Simulation summary

| crystal | space group | system | measured | theory | remark | result |
|---|---|---|---|---|---|---|
| Co₂Rh₃ | P-3m1 | - | - | DFT-r2SCAN | - | rigidity modulus 112 GPa; Young's modulus 290 GPa |
| Ba₃Sc₄O₉(10-13) slab | P-31c | - | - | DFT-r2SCAN | may be polar | surface energy per unit area 1.16 J/m² |
| K₄BN₂Cl | Pmm2 | - | - | DFT-r2SCAN | - | E_form -0.96 eV atom⁻¹ |
| Cr₆C | Pmmm | - | - | DFT-r2SCAN | - | density 6.45 g cm⁻³; E_hull (compound itself excluded from the hull) 231 meV per atom; E_coh 3.85 eV atom⁻¹; DOS(E_F) 0.51 per eV per atom |
| Au₂S (gold(I) sulfide) | Pn-3m | - | volume = 21.09 Å³/atom (diffraction) | r2SCAN+rVV10 | - | atomic volume 24.1 Å³ per atom |
| YPtTiTe5 | Cmc21 | - | - | r2SCAN+rVV10 | - | magnetic moment 0.00 μ_B/atom |
| MnAlO₃ | Pnma | - | - | DFT-HSE06 | - | atomic volume 9.7 Å³ per atom |
| GdTi₄Fe₅ | P4/mmm | - | - | DFT-r2SCAN | - | atomic volume 15.0 Å³ per atom |
| LaTiAs2 | Pbcm | no spin | - | r2SCAN+rVV10 | - | E_form -1.34 eV atom⁻¹ |
| Mn(O₂)(SO₄)·7H₂O | P-1 | - | - | r2SCAN+U+rVV10 | - | E_form -1.14 eV atom⁻¹ |
| Heusler Fe₂TiGa | - | - | - | DFT-r2SCAN | - | density 7.19 g cm⁻³; E_hull (compound itself excluded from the hull) 103 meV per atom; E_coh 4.40 eV atom⁻¹; DOS(E_F) 1.41 per eV per atom |
| Cd4As2IF | I-42m | - | - | r2SCAN+rVV10 | - | K_0 39 GPa |
| TaTcOsGe | F-43m | - | - | r2SCAN+rVV10 | - | K_0 285 GPa |
| Mn₂HfSnO₆ | R3 | - | - | r2SCAN+U+rVV10 | - | maximum local moment m_max 4.21 μ_B; magnetic polarization J 0.00 T; min(E_non-FM) − E_FM -12 meV per magnetic atom |
| BeCdSn₂As₄ | I-42m | - | - | r2SCAN+rVV10 | - | E_form -0.21 eV atom⁻¹ |
| W₂CuSn | P3m1 | - | - | DFT-r2SCAN | - | density 12.77 g cm⁻³; E_hull (compound itself excluded from the hull) 84 meV per atom; E_coh 5.69 eV atom⁻¹; DOS(E_F) 0.38 per eV per atom |
| ZnGeC | P1 | - | - | DFT-r2SCAN | - | E_form 0.06 eV atom⁻¹ |
| BiMoO₃ | P-1 | - | - | r2SCAN+rVV10 | the magnetic order is undecided | maximum local moment m_max 0.22 μ_B; magnetic polarization J 0.00 T; abs(P(E_F)) 0.00 %; min(E_non-FM) − E_FM 0.0 meV per magnetic atom |
| TmFePt₄ | F-43m | - | - | DFT-r2SCAN | - | density 16.10 g cm⁻³; E_hull (compound itself excluded from the hull) 291 meV per atom |
| Mg3ZnO4 | I4/mmm | (100) surface | - | DFT-r2SCAN | - | surface energy per unit area 1.02 J/m² |
| ZnScNb2N5 | Cmcm | - | - | DFT-r2SCAN | - | density 6.15 g cm⁻³; E_hull (compound itself excluded from the hull) 138 meV per atom; E_coh 5.76 eV atom⁻¹ |
| MgNiFeSnSe₄ | Pma2 | - | - | r2SCAN+rVV10 | - | density 5.47 g cm⁻³; E_hull (compound itself excluded from the hull) 80 meV per atom; E_coh 3.83 eV atom⁻¹; DOS(E_F) 0.44 per eV per atom |
| La₅V₁₂Al₁₄ | P-4m2 | - | - | DFT-r2SCAN | - | density 4.76 g cm⁻³; E_coh 4.23 eV atom⁻¹; DOS(E_F) 0.675 per eV per atom |
| Ti₂VZn | P4₂/mmc | - | - | DFT-r2SCAN | - | density 5.72 g cm⁻³; E_hull (compound itself excluded from the hull) 38 meV per atom; E_coh 3.98 eV atom⁻¹; DOS(E_F) 0.87 per eV per atom |
| Y₄Ge | Pbcm | - | - | DFT-r2SCAN | - | magnetic moment 0.40 μ_B/atom |
| Be₄Si₂BPN₈ | P1 | - | - | DFT-r2SCAN | - | E_form -1.24 eV atom⁻¹ |
| BiNi2ScO6 | R3 | - | - | r2SCAN+U | - | magnetic moment 0.00 μ_B/atom |
| Be3N2 | R-3m | - | - | DFT-r2SCAN | - | K_0 177 GPa |
| In₂BiSb(100) slab | Cmmm | - | - | r2SCAN+rVV10 | perhaps lowered by a distortion | surface energy per unit area 0.37 J/m² |
| Co₂GeO₅ | C2/c | - | - | r2SCAN+U | - | calculated lowest direct bandgap 1.88 eV |
| Na₂SrGe(100) slab | Fm-3m | - | - | DFT-r2SCAN | - | workfunction 2.10 eV |
| Cu2MgSiTe4 | R-3m | - | - | r2SCAN+rVV10 | - | density 6.40 g cm⁻³; E_hull (compound itself excluded from the hull) 185 meV per atom; E_coh 3.27 eV atom⁻¹; DOS(E_F) 0.60 per eV per atom |